First-principles data

At the Stillinger-Weber (force field) level, zinc-blende ZnS in F-43m (+0.8% biaxial strain in the (110) plane) (remark: without LO-TO splitting) shows a highest phonon wavenumber at q = 0 (without LO–TO splitting) of 471 1/cm. In the lab, unstrained ZnS (F-43m) shows a highest zone-centre phonon of 278 cm⁻¹ (at 16 K, by Raman scattering).

At the HSE06 level, Pd6MoMg in P4/mmm, tetragonal shows a density of states N(E) averaged over approximately EF ± 0.2 eV of 0.228 states/eV per atom.

At the r²SCAN level, MgCaBa2C4O12 in Pm, monoclinic shows a minimum optical phonon frequency ω_min at the Γ point (imaginary modes negative) of -39.32 1/cm, a mean clamped-ion dielectric constant of 2.730 and a n∞ (orientational average) of 1.652.

According to PBEsol, InYCO in R-3m, rhombohedral has a compression modulus of 137 GPa.

According to HSE03, VWSe2Te2 in P3m1, trigonal has a largest on-site spin moment of 1.315 Bohr magnetons.

According to BEEF-vdW, GaZnAg2 in Cmmm, orthorhombic has a compression modulus of 62 GPa.

At the WC level, MoTiSi3C5 in P3m1, trigonal (+2% (0001) biaxial strain) shows a density of states N(E) averaged over approximately EF ± 0.2 eV of 0.312 states/eV per atom.

At the PBEsol level, Rh2BaGe2 in I4/mmm, tetragonal shows an intrinsic resistivity at 300 K of 19 μΩ-cm.